{"formula": "TlBiO2", "sg": "P2/c", "xc": "r2SCAN+rVV10", "net magnetic moment [μB/atom]": 0.00}
{"formula": "SrCaRe2O6", "sg": "#31", "xc": "r²SCAN", "volume [Å³/atom]": 12.1}
{"formula": "Co3RhN", "sg": "#221", "case": "double counting: fixed, kelvin: 600", "xc": "PBEsol+DMFT at 600 K with a fixed double counting, paramagnetic", "paramagnet's gap by DMFT [eV]": 0.0, "mass enhancement by DMFT": 2.1, "electronic heat capacity coefficient γ by DMFT, per formula unit [mJ/(mol K²)]": 60.4, "paramagnet's largest lasting local moment along one axis by DMFT [μB]": 0.8, "largest instantaneous local moment along one axis by DMFT [μB]": 1.64}
{"formula": "EuMg(CO3)2", "sg": "#26", "xc": "r²SCAN", "volume [Å³/atom]": 11.1}
{"formula": "MgAl2H8", "sg": "#1", "xc": "r2SCAN+rVV10", "formation energy [eV/atom]": -0.06, "measured": "MgAl2H8 (P-3m1): formation enthalpy -70.6 kJ/mol (at 298.15 K)"}
{"formula": "Sc5PtP", "sg": "#156", "xc": "r²SCAN", "formation energy [eV/atom]": -0.70}
{"formula": "Th5As6Br2", "sg": "#5", "xc": "r2SCAN+rVV10", "density [g/cm³]": 8.24, "energy above competing phases [meV/atom]": 191, "cohesive energy [eV/atom]": 5.54, "states at Fermi level [per eV per atom]": 0.02}
{"formula": "BaLaInO4", "sg": "P21", "xc": "r²SCAN", "density [g/cm³]": 6.57, "energy above competing phases [meV/atom]": 32, "cohesive energy [eV/atom]": 5.61}
{"formula": "Mn2TlAsTe", "sg": "I4mm", "xc": "PBE, unrelaxed", "mean altermagnetic splitting in PBE [eV]": 0.183, "largest altermagnetic splitting in PBE [eV]": 0.63, "largest site moment in PBE [μB]": 3.66}
{"formula": "KCuNiF6", "sg": "#216", "xc": "r2SCAN+U", "net magnetic moment [μB/atom]": 0.00}
{"formula": "K4SmZn3", "sg": "#164", "xc": "r²SCAN", "density [g/cm³]": 2.35, "energy above competing phases [meV/atom]": 46, "states at Fermi level [per eV per atom]": 0.64}
{"formula": "Fe2CrBr6", "sg": "#58", "xc": "r2SCAN+U+rVV10", "theoretical band gap [eV]": 1.18}
{"formula": "TlCu2F7", "sg": "#74", "xc": "r2SCAN+rVV10", "largest atomic moment [μB]": 0.75, "magnetisation [T]": 0.00, "lead of parallel spins over the best other order [meV per magnetic atom]": -29}
{"formula": "C3Se2Cl4", "sg": "P21/m", "xc": "r2SCAN+rVV10", "theoretical band gap [eV]": 1.88}
{"formula": "Cs2LiCo(CN)6", "sg": "#225", "xc": "r²SCAN", "volume [Å³/atom]": 17.9}
{"formula": "RbPdAuCl4", "sg": "#2", "xc": "r²SCAN", "formation energy [eV/atom]": -1.02}
{"formula": "PdGeF6", "sg": "#148", "xc": "PBE", "density [g/cm³]": 4.46, "energy above competing phases [meV/atom]": -20, "cohesive energy [eV/atom]": 3.70}
{"formula": "K4Ra2SnAs4", "sg": "#9", "xc": "r2SCAN+rVV10", "formation energy [eV/atom]": -0.82}
{"formula": "NaSrSb", "sg": "P4/nmm", "xc": "r²SCAN", "formation energy [eV/atom]": -1.01}
{"formula": "double perovskite Sr2InNbO6", "sg": "#14", "xc": "r2SCANh", "formation energy [eV/atom]": -2.91}
{"formula": "Sc3NiGa3Si2", "sg": "#189", "xc": "r²SCAN", "volume [Å³/atom]": 16.2}
{"formula": "SiB4CO6", "sg": "#216", "xc": "HSE06", "theoretical band gap [eV]": 5.63}
{"formula": "KTaS3", "sg": "#36", "xc": "r2SCAN+rVV10", "formation energy [eV/atom]": -1.29}
{"formula": "Y2Pt2Pb", "sg": "#127", "xc": "r²SCAN", "density [g/cm³]": 11.45, "energy above competing phases [meV/atom]": -19, "cohesive energy [eV/atom]": 5.62, "states at Fermi level [per eV per atom]": 0.45}